[r2SCAN meta-GGA] MnTh2N4 (I4/mmm): max. atomic moment = 2.28 μB, saturation magnetization = 0.00 T, FM stabilisation energy against the most favourable competing order = -207.6 meV per magnetic atom
[r2SCAN+U+rVV10] caesium tetraiodoferrate(III) (I-4): volume = 42.6 Å3/atom [expt.: CsFeI4 (P21/c): volume = 43.56 Å³/atom (diffraction)]
[r2SCAN meta-GGA] TiWP2 (P6_3/mmc): formation energy = -0.88 eV/atom
[r2SCAN meta-GGA] LiMnAs (P4/nmm): spin polarisation of the current along its most favourable direction = 0.0 %, largest altermagnetic band splitting = 0.00 eV, mean altermagnetic spin-splitting energy ⟨ΔE⟩ = 0.000 eV
[r2SCAN meta-GGA] Ti3ZnSb2 (P-4m2), (001) surface: surface energy per unit area = 0.79 J m-2
[r2SCAN meta-GGA] YNi4CuSi3 (Cmcm): formation energy = -0.61 eV/atom
[r2SCAN+rVV10] ThPbBi (P4/nmm): crystallographic density Dx = 11.47 g cm⁻³, E_compound − E_competing phases = 39 meV per atom, cohesive energy per atom = 4.55 eV/atom, electronic density of states at the Fermi level N(EF) = 0.62 per eV per atom
[r2SCAN+rVV10] cesium lead trichloride (P2_1/m): crystallographic density Dx = 4.32 g cm⁻³, E_compound − E_competing phases = 51 meV per atom, cohesive energy per atom = 3.35 eV/atom [expt.: CsPbCl3 (cubic perovskite, Pm-3m): density = 4.168 g/cm³ (323 K, X-ray)]
[r2SCAN meta-GGA] epsilon-iron(III) oxide-hydroxide: computed Eg (direct) = 1.34 eV
[r2SCAN meta-GGA] Cu3Au2O6 (C2): max. atomic moment = 0.57 μB, saturation magnetization = 0.00 T
[G0W0 with the Bethe-Salpeter equation (from r2SCAN)] LiAlSeBr2 (C222): computed optical gap E_opt from G_0W_0 plus the Bethe-Salpeter equation = 5.31 eV, lowest direct exciton energy (G0W0+BSE) = 5.38 eV, computed excitonic binding energy entering the optical bandgap = 0.75 eV
[a study of an altermagnet's splitting in HSE06 (with r2SCAN+U+rVV10's k-mesh correction)] CoTeO4 (Pnc2): mean AM spin splitting at the HSE06 level = 0.030 eV